Computed values

Task: estimate the PBEsol result for Au substituting for Ag in AgCuAl2 (P4mm) (1 in 8).
Answer: energy of substitution -0.5 eV

Q: What does PBEsol give for a neutral Sc vacancy (site 1 of 3) in YSc3O6 (R3) (40-atom cell, from the pure elements) (remark: doubtful: it includes the strain energy of another functional's geometry)?
A: The energy of formation is 13.4 eV.

Task: estimate the r2SCAN result for a (0 1 0) slab of ordered Zr0.5Ti0.5Si2 (Amm2) (7.2 Å thin film) (remark: doubtful: it includes the strain energy of another functional's geometry).
Answer: surface formation energy 2.0 J m⁻²

Q: What does PET-OMat-S (machine-learned potential) give for the (001) surface of CoWP (Pnma) (10.1 Å film)?
A: The surface formation energy is 2.3 J m⁻².

Task: estimate the rev-vdW-DF2 result for an isolated sheet of ordered W0.5Mo0.5Se1.5Te0.5 (C2/m) (2 ML).
Answer: calculated lowest direct band-gap energy E_dir 1.197 eV

Q: What does r2SCAN+rVV10 give for a neutral vacant calcium site in chromatite (calcium chromate) (36-atom supercell, referenced to the pure elements) (remark: doubtful: it includes the strain energy of another functional's geometry)?
A: The energy of formation is 12.4 eV.

Task: estimate the PBE0@PBE result for an isolated sheet of germanium diiodide (R-3m) (3 ML).
Answer: calculated energy band gap 3.4 eV
When bulk GeI2 (P-3m1) is measured, the band gap is 2.59 eV (optical measurement).

Q: What does r2SCAN give for FeSc3Y3SbP (Pm)?
A: The Sb–neighbour distance averaged over the 9 closest atoms is 3.132 angstrom and the P–neighbour distance averaged over the 9 closest atoms is 2.981 angstrom.

Q: What does r2SCAN give for a sheet of Sb3GaSe4Te2 (Cm) (2 layers) (remark: doubtful)?
A: The VBM depth below vacuum is 4.8 eV.

Q: What does PET-OMAD-S (machine-learned potential) give for an yttrium atom occupying a zirconium lattice site in zirconia (P42/nmc) (1/8 substitution)?
A: The energy of substitution is 1.8 eV.

Q: What does AM05 give for ThSbTe (P4/nmm)?
A: The DOS near E_F (about ±0.4 eV) is 0.517 states/eV per atom.

Task: estimate the PBE result for the (010) surface of GaAl2As2P (Cm) (10.0 Å film).
Answer: surface formation energy 0.7 J m⁻²